Calculated properties

r2SCAN meta-GGA gives hexagonal RbKSiF6 (space group P63mc, #186) an average volume per atom of 15 Å3/atom.
r2SCAN meta-GGA gives tetragonal MnTi3N4 (space group I4/mmm, #139) a mass density of 5.57 g/cm^3, an energy of cohesion of 6.15 eV atom⁻¹ and an electronic density of states at the Fermi level N(EF) of 0.39 per eV per atom.
r2SCAN meta-GGA predicts that cubic CsSnCl3 (space group Pm-3m) has a mass density of 3.45 g/cm^3, an energy above the convex hull of competing phases of 27 meV atom⁻¹ and an energy of cohesion of 3.20 eV atom⁻¹. In experiments on CsSnCl3 (monoclinic, P21/c), the density is 3.46 g/cm³ (single crystal, X-ray density).
r²SCAN+rVV10 predicts that monoclinic Ca3Mn2Ag2Bi4 (space group C2, #5) has a calculated smallest direct gap of 0.59 eV.
G0W0 with the Bethe-Salpeter equation (from r²SCAN) gives orthorhombic LiAlSeBr2 (space group C222, #21) a calculated optical energy gap from BSE on top of G0W0 of 5.31 eV, a lowest direct exciton energy (G0W0+BSE) of 5.38 eV and a calculated Eb of the optical-gap exciton of 0.75 eV.
r2SCAN meta-GGA gives monoclinic Na5IO6 (space group C2/m, #12) a mass density of 3.83 g/cm^3, an energy above the convex hull of competing phases of -195 meV atom⁻¹ and an energy of cohesion of 3.44 eV atom⁻¹.
r²SCAN+rVV10 predicts that hexagonal Rb2W3Mo3Te6 (space group P-6, #174) has a calculated band gap of 0.1 eV.
r2SCAN meta-GGA predicts that monoclinic TiP2 (space group C2/m, #12) has an average volume per atom of 16 Å3/atom.
HSE06 hybrid DFT gives M-type LuTaO4 (space group C2/c) an average volume per atom of 12 Å3/atom. Measurements on LuTaO4 (P2/c) find a volume of 11.92 Å³/atom (diffraction).
DD-r²SCANH with spin-orbit coupling predicts that Rb2LiLaBr6 (space group Fm-3m) has a calculated band gap of 6.8 eV.
GGA-PBE predicts that tetragonal YRuIrGa2 (space group P4/nmm, #129) (spin polarisation off) has a mass density of 9.52 g/cm^3, an energy of cohesion of 5.25 eV atom⁻¹ and an electronic density of states at the Fermi level N(EF) of 0.72 per eV per atom.
an independent-particle absorption spectrum (r²SCAN, shifted to HSE06's gap) gives orthorhombic TlAgS (space group Cmcm, #63) (gap: HSE06, wavelength: 589, thickness: 500) a calculated energy of the absorption threshold above the fundamental gap of 0.27 eV, an optical constant n at 589 nm of 3.72 and a birefringence Δn at 589 nm of 0.226.